Q: What does r2SCAN give for the (111) surface of pyrite-type SnO2 [Pa-3]?
A: The valence band maximum below the vacuum level is 8.0 eV.
In the lab, SnO2 (rutile, P42/mnm) shows an ionisation energy of 8.5 eV.

Q: What does r2SCAN give for Ta4N5 [I4/m]?
A: The calculated density is 13.12 g/cm³, the E_compound − E_competing phases is 50 meV atom⁻¹, the atomization energy per atom is 7.43 eV atom⁻¹ and the DOS at the Fermi level is 0.16 per eV per atom.

Q: What does r2SCAN give for Cu₇InAl₆O₁₄ [R3̄, #148]?
A: The bulk elastic modulus is 179 GPa.

Task: estimate the r2SCAN+rVV10 result for the (501) surface of SnGe4 [I41/a].
Answer: electron work function 4.5 eV

Q: What does revTPSS give for CrIr [P6̄m2, #187] (remark: the magnetic order is undecided)?
A: The maximum local magnetic moment is 0.77 μB, the μ0M is 0.00 T, the Fermi-level spin polarization magnitude is 0.00 % and the energy of the lowest non-ferromagnetic order relative to the ferromagnetic state is -3 meV per magnetic atom.

Task: estimate the RPBE result for Co₈Ge [C2/m, #12] (remark: on (001)).
Answer: E_pzc from RPBE -0.45 V and Cdl (RPBE) 18.6 μF/cm²

Q: What does DD-r2SCANH with spin-orbit coupling give for RbY3In2Se6 [P-1]?
A: The theoretical energy band gap is 2.0 eV.

Task: estimate the r2SCAN result for Ti₄Cu₂O [Fd3̄m, #227].
Answer: degree of elongation of the equilibrium particle shape 1, flatness of the Wulff polyhedron 1, mean surface energy of the equilibrium morphology 2.17 J m-2, formation energy of a 5 nm nanoparticle -0.752 eV atom⁻¹ and sphericity (Wulff construction) 0.98

Task: estimate the r2SCAN result for the (100) surface of Zn2Sn3Ta2O13 [P-1].
Answer: valence band maximum below the vacuum level 4.0 eV

Task: estimate the r2SCAN result for Sr₂LuCu₄O₈ [Cmmm, #65].
Answer: calculated density 6.49 g/cm³, E_compound − E_competing phases 21 meV atom⁻¹, atomization energy per atom 4.98 eV atom⁻¹ and DOS at the Fermi level 0.17 per eV per atom

Q: What does r2SCAN give for the (110) face of Ga₂Si₂O₇ [C2/m, #12]?
A: The γ_surf is 0.7 J m-2.

Task: estimate the r2SCAN result for Th5N6F2 [R-3m].
Answer: mean atomic volume 16 Å3/atom